Simulation summary

δ′-niobium(III) nitride (P6₃/mmc, #194)
functional: GGA-PBEsol
mass density: 8.499 g/cm3
mean nearest-neighbour distance: 2.195 Å
unit-cell edge length a: 2.958 Å
c: 5.513 Å
closest interatomic contact involving niobium: 2.195 Å
expt.: a = 2.97, c = 5.55 Å (δ'); NbN (fcc, Fm-3m): density 8.47 g/cm³

Sr₂ZrNbO₆ (P4/mmm, #123)
functional: WC
calculated E_gap: 0.0 eV

In₂GaAlSe₆ (P6̄m2, #187)
functional: SevenNet-l3i5 (machine-learned potential)
Voigt–Reuss–Hill shear modulus: 15.41 GPa
VRH-averaged elastic modulus E: 42.05 GPa
single-crystal elastic constant C11: 77.44 GPa
single-crystal elastic constant C12: 60.10 GPa
single-crystal elastic constant C13: 33.68 GPa
single-crystal elastic constant C33: 66.43 GPa

NaBaCrF₆ (P3̄1c, #163)
functional: r²SCAN
magnetization M: 0.3 Bohr magnetons per atom

GaInO3 (R3c)
functional: GGA-PBEsol
mean atomic volume: 11 Å3/atom
expt.: GaInO3 (P63/mmc): volume 11.42 Å³/atom (diffraction)

MgZnHf₂O₆ (R3, #146), biaxial ε∥ = +1%, (112̄0) plane
functional: PET-OMat-S+D3(BJ) (machine-learned potential)
mean atomic volume: 12 Å3/atom

PtPdNi₂Ge₄ (Pm, #6), biaxial ε∥ = +1%, (001) plane
functional: r²SCAN
E_strain: 1.968 meV atom⁻¹
average in-plane stress (tensile positive): 2.142 GPa

Hf3NbO8 (Cmmm)
functional: GGA-PBE
formation enthalpy: -3.1 eV/atom

KBiHf2O6 (Pmm2), +3% uniaxial strain along [010], other dimensions held
functional: r²SCAN
remark: doubtful
electron effective mass m*: 1.19 m0

HfWO₅ (I4mm, #107)
functional: PET-MAD-S 1.6 (machine-learned potential)
softest optical mode frequency at q = 0 (negative if unstable): -171.0 cm^-1

TiNbRu2 (P4/mmm), +2% biaxial strain in the (001) plane
functional: GGA-PBEsol
DOS near EF (about ±0.2 eV): 0.920 states/eV per atom
Fermi-surface average of vF: 3.478 10⁵ m/s
E_strain: 9.472 meV atom⁻¹
average in-plane stress (tensile positive): 5.859 GPa

ordered Hf₀.₂Zr₀.₈O₂ (I4/mmm, #139)
functional: GGA-PBEsol
electron effective mass m*: 0.80 m0